Simulation summary

## tetragonal BeHg4Se5 (space group I-4), under biaxial strain of -0.8% in the (100) plane
SOGGA results
cell volume per atom: 25 Å3/atom

## hexagonal TaWMo2Co12 (space group P-6m2), under biaxial strain of -2% in the (0001) plane
DFT-PBEsol results
cell volume per atom: 11 Å3/atom

## monoclinic ordered Al0.125In0.375Ga0.5P0.75Sb0.25 (space group Pm)
PET-OMAD-S (machine-learned potential) results
cell volume per atom: 24 Å3/atom

## Fe3Ni7 (space group C2/m), +1.5% biaxial strain in the (001) plane
DFT (r2SCAN) results
cell volume per atom: 11 Å3/atom

## orthorhombic Pt5Ni (space group Cmmm)
BEEF-vdW results
cell volume per atom: 15 Å3/atom

## MgCdZn4O6 (space group P3)
hybrid DFT (HSE06) results
cell volume per atom: 13 Å3/atom

## orthorhombic PtLi (space group Pmmn)
DFT (r2SCAN) results
cell volume per atom: 14 Å3/atom
measured: PtLi (P-6m2): volume 13.62 Å³/atom (diffraction)

## tetragonal Fe3N2 (space group I4/mmm), spins antiparallel between neighbouring (100) planes
MS-B86bl results
cell volume per atom: 9 Å3/atom

## tetragonal BaLaFeHfO6 (space group I-4)
MACE-MPA-0 (machine-learned potential) results
remark: not the ground state
cell volume per atom: 14 Å3/atom

## trigonal H8TiN2F6 (space group P-3m1)
HSE06+D3 results
cell volume per atom: 8 Å3/atom
measured: volume 8.39 Å³/atom (diffraction)

## cubic ordered GaAs0.75Sb0.25 (space group P-43m)
DFT-PBEsol results
cell volume per atom: 24 Å3/atom

## orthorhombic PbHgSe2 (space group Pnma)
DFT (r2SCAN) results
cell volume per atom: 29 Å3/atom

## trigonal Bi2CN2O2 (space group P-3m1), under biaxial strain of -1.2% in the (10-10) plane
DFT-PBEsol results
cell volume per atom: 15 Å3/atom

## orthorhombic SnH3Cl (space group Cmc21)
r2SCAN+D3(BJ) results
cell volume per atom: 18 Å3/atom

## 6H-SiC (space group P63mc)
r2SCAN0 results
cell volume per atom: 10 Å3/atom
measured: volume 10.36 Å³/atom (6-layer polytype, diffraction)

## orthorhombic TaW3Ni2 (space group Cmmm)
DFT-PBEsol results
cell volume per atom: 14 Å3/atom